With r2SCAN+rVV10, for the best-conducting or the mean polarisation, we obtain for the yttrium sulfide Y4S5 (space group I4/m, No. 87) a first plasmon energy E_p (best-conducting or mean polarisation) of 2.02 eV.

Calculations on the lanthanum nickel germanide LaNi2Ge2 (space group I4/mmm, No. 139) with r2SCAN, harmonic yield a lowest Γ-point optical phonon frequency (r2SCAN, negative if imaginary) of 34 cm-1, a maximum Γ-point phonon frequency ω_max (r²SCAN, no non-analytic term correction) of 236 cm-1, a minimum r2SCAN phonon frequency at cell-doubling zone-boundary points (negative if imaginary) of 27 cm-1, a largest imaginary phonon frequency (r2SCAN, given as negative, 0 if none) of 0 cm-1, a highest lattice vibrational frequency from the r2SCAN meta-GGA of 236 cm-1 and an average phonon frequency (r2SCAN) of 148 cm-1.

Calculations on the copper indium gallium selenide Cu3In2GaSe6 (space group C2, No. 5) with Boltzmann equation in r2SCAN+rVV10 yield an anisotropy factor κ_lat(max)/κ_lat(min) at room temperature from the BTE with the r2SCAN meta-GGA of 1.10, a lowest principal lattice thermal conductivity at room temperature from the phonon Boltzmann equation with r2SCAN force constants of 5.54 W m-1 K-1, a mean phonon Γ/ω (r2SCAN+vdW, 300 K) of 3.0 % and a mean κ_lat at room temperature obtained by solving the phonon Boltzmann equation with r2SCAN force constants of 5.82 W m-1 K-1.

With DFT-r2SCAN, we obtain for Hf2ZnAl3 (space group R-3m) a shear modulus of 107 GPa and a modulus of elasticity of 250 GPa.

With DFT-r2SCAN, we obtain for the iron silicide Fe4Si (space group I4/m, No. 87) a V/N of 11.6 A^3/atom.

Calculations on the silver scandium selenide AgScSe2 (space group P212121, No. 19) with AMSET without the carriers' screening of phonons (r2SCAN's bands fitted to HSE06's, with spin-orbit coupling) yield an AMSET-calculated hole mobility μ_h at 600 K of 14 cm²/(V s), an AMSET-calculated p-type power factor maximized over carrier concentration at 600 K of 4.3 μW/(cm K²), a S (AMSET, p = 10¹⁹ cm⁻³, T = 600 K) of 324 μV K⁻¹, a peak p-type ZT at 600 K with an assumed lattice thermal conductivity of 0.21, an AMSET hole mobility along the second-best axis at 600 K of 12 cm²/(V s) and an inverse hole lifetime due to polar phonons in the impurity-free crystal at 600 K of 188.6 per ps.

With AMSET without the carriers' screening of phonons (r2SCAN's bands fitted to HSE06's, with spin-orbit coupling), we obtain for the gallium aluminum antimonide GaAl4Sb5 (space group I-4, No. 82) (temperature: 900, bands: hse06, carriers: holes, doping: 19) a S (AMSET, p = 10¹⁹ cm⁻³, T = 900 K) of 397 μV K⁻¹, an AMSET-calculated p-type power factor maximized over carrier concentration at 900 K of 45.7 μW/(cm K²), a maximum p-type power factor along the best axis at 900 K from AMSET of 45.7 μW/(cm K²), an AMSET p-type PF_best/PF_worst at 900 K and the optimal doping for the best axis of 1.0 and a peak p-type ZT at 900 K with an assumed lattice thermal conductivity of 1.77.

Calculations on Sr2MnSbO6 (space group I4/m, No. 87) with Boltzmann equation in r2SCAN (remark: without scattering by spins) yield an anisotropy factor κ_lat(max)/κ_lat(min) at room temperature from the BTE with the r2SCAN meta-GGA of 1.21, a lowest directional κ_L at room temperature (r2SCAN) of 3.92 W m-1 K-1 and a mean κ_lat at room temperature obtained by solving the phonon Boltzmann equation with r2SCAN force constants of 4.46 W m-1 K-1.

Calculations on Al6C3N2 (space group R-3m, No. 166) with DFT-HSE06 yield a calculated direct band gap of 3.26 eV.

With DFT-r2SCAN, we obtain for ReO3-type CaHfF6 a magnetic moment of 0.00 Bohr magnetons per atom.

With DFT-r2SCAN, we obtain for the (011) surface of Ta3Ru4Cu (space group Pmmm) a surface energy per unit area of 2.74 J/m2.

With DFT-r2SCAN, we obtain for NaBO2 (space group R-3c) an incompressibility of 54 GPa.

With DFT-r2SCAN, we obtain for CaNb2O4 (space group Pbcm) a V/N of 12.6 A^3/atom. When it is measured, the volume is 12.55 Å³/atom (diffraction).

Calculations on AuAsS (space group Pca21) with r2SCAN+rVV10 yield a V/N of 21.9 A^3/atom.

Calculations on Ti4WC5 (space group R-3m) with DFT-r2SCAN yield an E_p,mid/E_p,max of the three principal plasma energies of 1, a solar absorption efficiency of a flat surface of 48 %, a visible light transmission (VLT) at 200 nm film thickness of 0.00 %, a quasi-static Q_LSPR (−ε_1/ε_2) at 555 nm of 0.00, a reflectance (555 nm) of 42 % and a reflectance difference between polarizations at 555 nm of 1 points.

Calculations on the palladium indium selenide Pd5InSe2 (space group I4/mmm, No. 139) with r2SCAN+rVV10 yield a V/N of 18.1 A^3/atom.